{"formula": "FeNiO₂", "sg": "#12", "case": "-0.5% uniaxial strain along [010]", "xc": "DFT (LDA)", "largest single-site spin moment (m_max) [μB]": 3.152}
{"formula": "Sr₂LaRuO₆", "sg": "#148", "case": "+3% biaxial strain in the (11-20) plane, other dimensions held", "xc": "vdW-DF", "largest single-site spin moment (m_max) [μB]": 1.956}
{"formula": "Sr2MnTeO6", "sg": "I4/m", "xc": "DFT-PBEsol", "largest single-site spin moment (m_max) [μB]": 4.280}
{"formula": "EuYGaSi₃", "sg": "#62", "xc": "PBE+U", "largest single-site spin moment (m_max) [μB]": 6.670}
{"formula": "dichromium tritelluride", "sg": "#148", "case": "+3.6% uniaxial strain along [0001]", "xc": "r2SCAN+rVV10", "largest single-site spin moment (m_max) [μB]": 3.065, "measured": "unstrained Cr2Te3 (P-31c): ordered moment = 2.1 μB (for Cr, neutron diffraction)"}
{"formula": "HfTi2TaO8", "sg": "Imm2", "xc": "DFT-HSE06", "largest single-site spin moment (m_max) [μB]": 0.759}
{"formula": "Mo3Fe3B", "sg": "Fd-3m", "xc": "DFT-PBE", "largest single-site spin moment (m_max) [μB]": 0.980}
{"formula": "VAsH", "sg": "#65", "xc": "DFT-PBEsol", "remark": "not the ground state; doubtful: differences from other cells or methods may come from unequal k-meshes, smearings or other settings", "largest single-site spin moment (m_max) [μB]": 0.798}
{"formula": "chromium orthoniobate", "sg": "#65", "case": "spins alternating (110) planes", "xc": "DFT-HSE06", "largest single-site spin moment (m_max) [μB]": 2.466}
{"formula": "LiMn₂S₄", "sg": "#227", "xc": "DFT-PBE", "largest single-site spin moment (m_max) [μB]": 2.478}
{"formula": "Rb₂MgFeF₆", "sg": "#166", "xc": "DFT-r2SCAN", "largest single-site spin moment (m_max) [μB]": 3.690}
{"formula": "iron(II) chloride", "sg": "#12", "case": "+3% biaxial strain in the (001) plane, other dimensions held", "xc": "DFT-PBEsol", "remark": "not the ground state", "largest single-site spin moment (m_max) [μB]": 3.375, "measured": "unstrained FeCl2 (R-3m): ordered moment = 4.5 μB (for Fe, neutron diffraction)"}
{"formula": "Li₃Fe₄NiO₈", "sg": "#12", "xc": "DFT-r2SCAN", "largest single-site spin moment (m_max) [μB]": 4.040}
{"formula": "LiMnF₃", "sg": "#56", "xc": "WC", "largest single-site spin moment (m_max) [μB]": 4.490}
{"formula": "H4MnO2Cl2", "sg": "C2/m", "xc": "PBE+U", "remark": "not the ground state", "largest single-site spin moment (m_max) [μB]": 4.170}
{"formula": "LiMnAs", "sg": "#129", "case": "+1% biaxial strain in the (001) plane, other dimensions held", "xc": "DFT-PBEsol", "largest single-site spin moment (m_max) [μB]": 3.395, "E(ε) − E(0) [meV atom⁻¹]": 1.031, "average of the two in-plane principal stresses (tension taken as positive) [GPa]": 1.210, "measured": "unstrained LiMnAs (tetragonal, antiferromagnetic, P4/nmm): ordered moment = 3.72 μB (for Mn, 1.6 K, neutron powder diffraction)"}